crystal	space group	case	functional	remark	result	expt.
Pt5Al	C2/m	(100) surface, 22.9 Å film	MEAM (force field)	-	γ_surf 2.32 J m-2	-
monoclinic N1 Ni2 Ti6	No. 12	-	PET-OMat-S (machine-learned potential)	-	Hill shear modulus 50.96 GPa; Hill Young's modulus E_H 136.5 GPa; ν_H 0.339; polycrystalline P-wave velocity 6.187 km s⁻¹; speed of sound (shear waves, polycrystal) 3.053 km s⁻¹; θ_D from the mean sound velocity 422.1 K	-
monoclinic Cu1 Ge2 P3	No. 9	-	PET-OMAD-S (machine-learned potential)	-	lowest zone-center optical phonon frequency (negative if imaginary) 69.08 cm-1	-
hafnium lead carbide MAX phase	-	-	r2SCAN meta-GGA	-	density of states within about 0.4 eV of the Fermi energy 0.361 states/eV per atom	-
post-perovskite magnesium metagermanate	No. 63	C(O) defect (4-fold site), 1 of 30 replaced	HSE06 hybrid DFT	doubtful: two programs disagree under PBEsol	max. atomic spin moment m_s 1.085 μB	-
monoclinic C3 Cr2 Ta2	No. 12	(001) facet, 9.7 Å thin film	HSE06 hybrid DFT	-	calculated band gap 0.00 eV	-
tetragonal Mn1 Nb4 Ta3	No. 123	(110) facet, 4.5 Å thin film	DFT (PBEsol)	-	γ_surf 2.50 J m-2	-
Ti3Sb	Pm-3n	-	DFT (PBEsol)	-	density of states within about 0.4 eV of the Fermi energy 1.476 states/eV per atom	-
tetragonal Al5 In1	No. 123	(110) facet, 8.3 Å thin film	DFT-LDA	doubtful: it includes the strain energy of another functional's geometry	γ_surf 0.89 J m-2	-
rhombohedral barium stannate	No. 148	(11-20) facet, 8.5 Å thin film	r2SCAN meta-GGA	-	ionization potential 5.66 eV	BaSnO3 (Pm-3m): ionisation energy = 7.01 eV
cubic lithium orthotantalate	No. 217	-	DFT (PBEsol)	-	V/N 9.2 Å³/atom	Li3TaO4 (C2/c): volume = 9.39 Å³/atom (diffraction)
zincblende mercury selenide	-	Pt(Hg) defect, 1 of 16 replaced	HSE06 hybrid DFT	doubtful: a hybrid seldom loses a moment, so this one has probably kept a false state from its start	calculated electronic gap between occupied and empty levels 0.000 eV; net spin magnetisation per cell 0.000 μB; max. atomic spin moment m_s 0.000 μB	-
monoclinic Ag1 Bi1 Se3 Sr1	No. 11	-	HSE06 hybrid DFT	-	a 8.646 Å; unit-cell parameter b 4.227 Å; c lattice constant 9.291 Å; ρ_calc 6.441 g/cm3; mean nearest-neighbour distance 2.843 Å; conventional-cell β 103.1 degrees	-
tetragonal Co1 Pd1 Si1	No. 129	(100) facet, 14.0 Å thin film	PET-OMat-S (machine-learned potential)	-	γ_surf 1.83 J m-2	-
Sr12Y6CdAg11	Amm2	-	HSE12s	-	density of states within about 0.4 eV of the Fermi energy 0.757 states/eV per atom	-
tetragonal Rh2 Sn1 Y3	No. 123	(110) facet, 9.5 Å thin film	HSE06 hybrid DFT	doubtful: it includes the strain energy of another functional's geometry	γ_surf 1.13 J m-2	-
trigonal Cd1 Se1 Te5 Zn5	No. 156	neutral Se(Te) defect (site 3 of 5), 36-atom host supercell, chemical potentials taken from the elemental phases	DFT (PBEsol)	-	formation energy -0.41 eV	-
monoclinic Ag3 La3 Zn8	No. 12	neutral V(Ag) defect (next to 4 Ag and 4 Zn), 28-atom host supercell, chemical potentials taken from the elemental phases	r2SCAN meta-GGA	-	formation energy 1.47 eV	-
LiAgSc2Se4	I-4	-	DFT (PBEsol)	-	second-order elastic constant C33 50.30 GPa; second-order elastic constant C44 10.01 GPa; maximum phonon frequency at Γ (simulation cell) 313.7 cm-1; ν_H 0.415; polycrystalline P-wave velocity 3.511 km s⁻¹; speed of sound (shear waves, polycrystal) 1.339 km s⁻¹	-
tetragonal indium monoxide	No. 139	-	DFT (PBEsol)	-	V/N 18.2 Å³/atom	-
tetragonal Nb1 O4 V1	No. 88	(001) facet, 12.6 Å thin film	DFT (PBEsol)	-	net magnetic moment μ 0.33 μB per atom	-
tetragonal Ag8 P1	No. 139	(110) facet, 12.1 Å thin film	HSE12s	-	density of states within about 0.2 eV of the Fermi energy 0.253 states/eV per atom	-
orthorhombic zirconium diselenide	No. 29	-	HSE06 hybrid DFT	-	calculated band gap 1.32 eV	ZrSe2 (1T, P-3m1): band gap = 1.1 eV
Nb3Au	P4/mmm	(110) surface, 4.8 Å film	r2SCAN+SOC	-	vacuum work function 4.28 eV	-